First-principles data

GFN1-xTB (tight binding) predicts that WZr2MoSe8 (space group Pmm2) (remark: doubtful: it relaxed to a cell whose proportions differ from the given one's by over 8%) has an atomic volume of 22 Å^3/atom. r2SCAN meta-GGA predicts that Nb2W2Al11Zn (space group Cm, #8) (well-separated dopants) has a d_min(Zn–Zn) of 4.752 Å. DFT (PBEsol) predicts that the (100) surface of GeSi2C2Sn (space group I-4m2) (3.5 Å film) has a calculated smallest direct gap of 0.211 eV. PBE+D3 predicts that a phosphorus substitutional on carbon (P_C) in Si2CGe (space group P63mc, #186) (substitution level 1/8) (remark: doubtful: it includes the strain energy of another functional's geometry) has a substitution energy of -0.9 eV. DFT-LDA predicts that InGaN2 (space group Pmc21) has a mh* (harmonic average over directions) of 0.228 m_0. r2SCAN meta-GGA predicts that a (100)-oriented surface of CaN2 (space group I4/mmm, #139) (film thickness 7.1 Å) has a surface formation energy of 0.7 J/m². DFT (PBEsol) predicts that Zn4Se3S (space group P-43m, #215) has a density of 5.102 g cm⁻³, a mean nearest-neighbor separation of 2.379 Å, an a-axis lattice constant of 5.569 Å, an average distance between S and its 4 nearest neighbours of 2.346 Å and an average distance between Se and its 4 nearest neighbours of 2.434 Å. DFT (PBEsol) gives a (0001)-oriented surface of Li3Ga2 (space group R-3m, #166) (film thickness 9.2 Å) (remark: doubtful) a mean nearest-neighbor separation of 2.569 Å and a minimum atomic pair distance r_min of 2.469 Å. DFT-LDA gives a (11-20)-oriented surface of SnGeSTe (space group R3m, #160) (film thickness 4.1 Å) an ionization potential of 5.0 eV. DFT (PBE) predicts that Al4P3As (space group P-4m2, #115) (biaxially strained by +1.5% in the (001) plane) has an a-axis lattice constant of 3.993 Å and a length of lattice vector c of 10.95 Å. revPBE+D3(BJ) predicts that a (010)-oriented surface of AlGa5P6 (space group Cm, #8) (film thickness 17.5 Å) has an ionization potential of 5.4 eV. r²SCAN+D3(BJ) gives a sheet of WMo2S6 (space group Cm) (3 layers) a calculated smallest direct gap of 1.054 eV. PET-MAD-S 1.6 (machine-learned potential) predicts that a neutral Mo-on-W antisite (site 2 of 2) in W3MoS8 (space group P-6m2) (48-atom cell, from the pure elements) (remark: doubtful: it includes the strain energy of another functional's geometry) has a ΔEf of -0.2 eV. DFT (PBEsol) predicts that a (100)-oriented surface of Ru2CSi (space group P21, #4) (film thickness 8.8 Å) has a surface formation energy of 2.2 J/m². EAM (force field) gives W an atomic volume of 16 Å^3/atom. As measured, it has a volume of 15.85 Å³/atom (diffraction). r2SCAN meta-GGA predicts that a (001)-oriented surface of Ti2VN3 (space group I4/mmm, #139) (film thickness 12.5 Å) has a surface formation energy of 1.2 J/m². r2SCAN meta-GGA predicts that a mercury substitutional on boron (Hg_B) in cristobalite-type BPO4 (space group I-4, #82) (substitution level 1/8) has a cell spin magnetic moment of 1 μ_B and a highest spin magnetic moment among all atomic sites of 0.193 μ_B. r²SCAN0 gives neutral antimony on the bismuth site (Sb_Bi) in Ge2BiSbTe5 (space group Cm, #8) (36-atom supercell) (remark: doubtful) a calculated largest gap near EF of 1.129 eV and a calculated energy separation between the highest filled and lowest empty states of 1.129 eV. DFT-LDA gives YGaSc2Al2N6 (space group C2) (remark: doubtful: it includes the strain energy of another functional's geometry) a formation enthalpy of -1.6 eV/atom. DFT (PBEsol) gives the (110) surface of In3AsP2 (space group P4mm) (5.6 Å film) (remark: doubtful: it includes the strain energy of another functional's geometry) a surface formation energy of 0.4 J/m². DFT-LDA predicts that a (11-20)-oriented surface of Al2O3 (space group R3m, #160) (film thickness 7.6 Å) (remark: doubtful: it includes the strain energy of another functional's geometry) has a surface formation energy of 2.2 J/m². Experiment gives Al2O3 (phase not stated) a mean surface energy of 0.905 J/m² (face). PET-MAD-S 1.6+D3(BJ) (machine-learned potential) predicts that W2MoS6 (space group Cm) has an atomic volume of 18 Å^3/atom. DFT-LDA gives a (001)-oriented surface of TaW6 (space group C2/m, #12) (film thickness 7.0 Å) a calculated E_gap of 0.0 eV. HSE06@PBE gives the (100) surface of GeSiO4 (space group Cmmm) (6.1 Å film) a calculated E_gap of 5.2 eV.